DFT results

At the PBE level, HfRhBi (F-43m) shows a formation energy of -0.62 eV/atom.
According to r2SCAN+U+rVV10, MoBr2F (Cmcm) has a formation energy of -1.43 eV/atom.
At the r2SCAN+rVV10 level, AlNbO4 (Pnnm) shows a formation energy of -3.09 eV/atom.
According to r2SCAN+U, FeOBr (Pca21) has a crystal density of 3.66 g/cm^3 and an energy above the convex hull of competing phases of 63 meV per atom.
According to r2SCAN+U, MgMnSi2O6 (C2) has a net spin moment of 0.00 μB per atom.
According to HSE06, LiNbN2 (Pnma) has a calculated min. direct gap of 2.07 eV.
According to r2SCAN+rVV10, Cs2KBiCl6 (P21/c) has a shear modulus of 6 GPa and a modulus of elasticity of 16 GPa.
According to PBE0, RbAgF4 (P42/m) has a volume per atom of 29.3 Å3/atom.
At the r2SCAN level, NaCrP2S6 (Fdd2) shows a net spin moment of 0.30 μB per atom.
At the r2SCAN+rVV10 level, Ba2AsF (R-3m) shows a formation energy of -2.29 eV/atom.
At the r2SCAN level, Li2MoO4 (I-42m) shows a formation energy of -2.26 eV/atom. As measured, Li2MoO4 (hexagonal, R-3) has a formation enthalpy of -1521 kJ/mol.
At the HSE06 level, La3BeScS7 (P63) shows a calculated min. direct gap of 2.03 eV, a crystal density of 4.18 g/cm^3 and an energy above the convex hull of competing phases of 59 meV per atom.
According to r2SCAN, KLi3PbO4 (P-1) has a formation energy of -1.68 eV/atom.
According to r2SCAN, ScZrGe (Pnma) has a crystal density of 5.75 g/cm^3, an energy above the convex hull of competing phases of 55 meV per atom, an E_coh of 5.29 eV/atom and a DOS at the Fermi level of 0.67 per eV per atom.
According to r2SCAN+rVV10, AsSeI (C2/m) has a crystal density of 5.34 g/cm^3, an energy above the convex hull of competing phases of 6 meV per atom and an E_coh of 2.58 eV/atom.
At the r2SCAN+U level, KNiBO3 (P213) shows a shear modulus of 25 GPa and a modulus of elasticity of 68 GPa.
At the r2SCAN level, CrSb (P4/nmm) shows a volume per atom of 21.1 Å3/atom. Measurements on CrSb (P63/mmc) find a volume of 19.88 Å³/atom (diffraction).
At the PBE level, NaB3O5 (C2) shows a formation energy of -2.36 eV/atom. Measurements on Na2B6O10 (phase not stated) find a formation enthalpy of -1101.4 kcal/mol (298 K).
At the an optimally tuned hybrid (PBE-based) level, WCl6 (Cm) shows a tuned percentage of short-range HF exchange of 36.0 % and a spread of the Wannier function used for tuning of 5.08 Å².
At the r2SCAN level, NaSi (C2/c) shows a r2SCAN electronic dielectric constant of 7.72.
At the r2SCAN+rVV10 level, BaOs2As2 (I4/mmm) shows a crystal density of 10.39 g/cm^3, an energy above the convex hull of competing phases of 163 meV per atom, an E_coh of 5.57 eV/atom and a DOS at the Fermi level of 0.42 per eV per atom.
According to PBE, YFe2Si2 (I4/mmm) has a volume per atom of 14.9 Å3/atom.
At the r2SCAN+rVV10 level, Ba2ScAlTe5 (Cmc21) shows a net spin moment of 0.00 μB per atom.
According to r2SCAN, Mg3TiO4 (P2/c) has a crystal density of 3.99 g/cm^3, an energy above the convex hull of competing phases of 137 meV per atom and an E_coh of 5.44 eV/atom.
At the r2SCAN level, Ba2Ca3Sb3As (P63/mcm) shows a crystal density of 4.41 g/cm^3, an E_coh of 3.47 eV/atom and a DOS at the Fermi level of 0.54 per eV per atom.
At the r2SCAN+U level, NbVO4 (I41md) shows a crystal density of 5.19 g/cm^3.
At the PBE level, Ca2VBr2Cl4 (C2/m) shows a crystal density of 2.46 g/cm^3, an energy above the convex hull of competing phases of 28 meV per atom and an E_coh of 3.86 eV/atom.
According to HSE06, LaAuO2(SeO4) (P2/c) has a calculated electronic band gap of 3.51 eV.
According to r2SCAN, BaHg2As2 (P-3m1) has a crystal density of 8.16 g/cm^3, an energy above the convex hull of competing phases of 37 meV per atom, an E_coh of 2.30 eV/atom and a DOS at the Fermi level of 0.08 per eV per atom.
At the r2SCAN+rVV10 level, RbScF4 (P4/mbm) shows a net spin moment of 0.00 μB per atom.
At the r2SCAN level, Cu3Mn4IrO12 (P1) shows a volume per atom of 9.9 Å3/atom.
According to r2SCAN, LiTiNiAl (F-43m) has a net spin moment of 0.00 μB per atom.